In experiments on C (Fd-3m), the volume is 5.67 Å³/atom (303 K, diffraction). Calculations on diamond (carbon) with revTPSS yield a volume per atom of 5.7 Å³ per atom.